Simulation summary

Within HSE, gamma-tellurium(IV) oxide (sheared by +6.75% between the [010] and [100] axes) is found to have a calculated band gap of 4.11 eV. As measured, unstrained TeO2 (amorphous) has an optical gap of 3.79 eV (UV optical absorption).
Within MGGAC, C54H58Ge2 in P-1 is found to have a calculated band gap of 0.88 eV.
GaSeCl in Pmmn was studied in HSE06+D3, where its calculated band gap equals 1.26 eV.
Within HSE, A15 PdV3 (uniaxial ε_[111] = +1.5%, ε_⊥ = 0) is found to have a calculated band gap of 0.00 eV. Experimentally, unstrained PdV3 (A15, Pm-3n) has a band gap of 0 eV (a metal, no gap).
In4GaSb5 (indium gallium antimonide) in I-4, #82 was studied in r²SCAN (remark: doubtful: so small a gap may close between the k-points), where its calculated band gap equals 0.07 eV. In experiments on Ga0.2In0.8Sb (alloy, F-43m), the band gap is 0.23 eV (polycrystal, 300 K, electrical and optical).
Within DFT-LDA, Ti2Si2O7 in C2/m (+2.25% uniaxial strain along [010], other dimensions held) is found to have a calculated band gap of 0.00 eV.
intermetallic CrPt in Pmma, #51 (-3% isotropic strain within the (001) plane) was studied in BEEF-vdW, where its calculated band gap equals 0.00 eV.
AgHg2GaTe4 (silver mercury gallium telluride) in I-42m, #121 (-2.25% isotropic strain within the (001) plane) was studied in SCAN, where its calculated band gap equals 0.00 eV.
Mo2S5Te3W2 in P3m1, #156 (ε_[11-20] = -2.4%, uniaxial) was studied in rev-vdW-DF2, where its calculated band gap equals 0.21 eV.
AuCu3-type uranium trialuminide (ε_[001] = +1.5%, uniaxial) was studied in PBEsol+SOC (remark: not the ground state), where its calculated band gap equals 0.00 eV. In the lab, unstrained UAl3 (Pm-3m) shows a band gap of 0 eV (a metal, no gap).
Ba2CdN2 (barium cadmium nitride) in I4/mmm, #139 (at the lattice parameters of Ba2ZnN2) was studied in r²SCAN, where its calculated band gap equals 0.26 eV.
Cu2PbSiTe4 in I222, #23 was studied in B1WC (remark: doubtful), where its calculated band gap equals 0.84 eV.
MnCoBi3 in Cmmm (+1.8% shear strain between [001] and [010]) was studied in GGA-PBEsol, where its calculated band gap equals 0.00 eV.
NbPt2Se4Te2 in Cm, #8 (ε_[010] = -0.5%, uniaxial) was studied in r2SCAN+rVV10, where its calculated band gap equals 0.00 eV.
Within revTPSS, Mg2Cd3ZnO6 in P2/m (-1.5% uniaxial strain along [010], other dimensions held) is found to have a calculated band gap of 0.23 eV.
Within HSE06+D3, Ne (neon) in Fm-3m, #225 is found to have a calculated band gap of 14.65 eV. Measurements on Ne (Fm-3m) find a band gap of 21.58 eV (at an unstated temperature, by optical transmission, on a film).
intermetallic Co4PtPd2Ni3 in P4mm, #99 was studied in HSE, where its calculated band gap equals 0.00 eV.
intermetallic W2Co3PtNi2 in Pmm2, #25 (ε_[001] = -1.5%, uniaxial) was studied in r²SCAN, where its calculated band gap equals 0.00 eV.
AlB2 (aluminium diboride) in P6/mmm, #191 was studied in HSE12s, where its calculated band gap equals 0.00 eV.
BGaIn3Sb5 in R3m, #160 (ε_[0001] = -2%, uniaxial) was studied in GGA-PBEsol, where its calculated band gap equals 0.00 eV.
Within r²SCAN, intermetallic SrMg5Ga2 in Immm, #71 is found to have a calculated band gap of 0.00 eV.
AuNiO2 in C2/c (on the lattice of AgNiO2) was studied in PBEsol+DMFT, where its calculated band gap equals 0.00 eV.
Within HSE, Ba2CaTaSe6 (barium calcium tantalum selenide) in C2/m, #12 is found to have a calculated band gap of 0.00 eV.
Within HSE, AsIn3Se4Zn in P1, #1 is found to have a calculated band gap of 1.69 eV.